{"formula": "rhombohedral Bi1 Sb1 Se3", "sg": "R3m, rhombohedral", "case": "at 2 GPa", "xc": "r2SCAN", "lattice constant a [Å]": 4.060, "lattice constant c [Å]": 27.22, "density [g/cm³]": 7.277, "mean distance to the nearest neighbour [Å]": 2.832, "shortest distance from Se to its first shell of neighbours [Å]": 2.805, "longest distance from Se to its first shell of neighbours [Å]": 3.088}
{"formula": "trigonal BaSb2O6 (barium antimonate)", "sg": "P-31m, trigonal", "case": "-0.8% biaxial strain in the (0001) plane", "observed": "unstrained BaSb2O6 (P-31m): a = 5.304, c = 5.76 Å (lower of two quoted experimental values)", "xc": "PBEsol", "lattice constant a [Å]": 5.304, "lattice constant c [Å]": 5.821, "density [g/cm³]": 5.583, "mean distance to the nearest neighbour [Å]": 2.083, "shortest distance from O to its first shell of neighbours [Å]": 2.007, "longest distance from O to its first shell of neighbours [Å]": 2.007}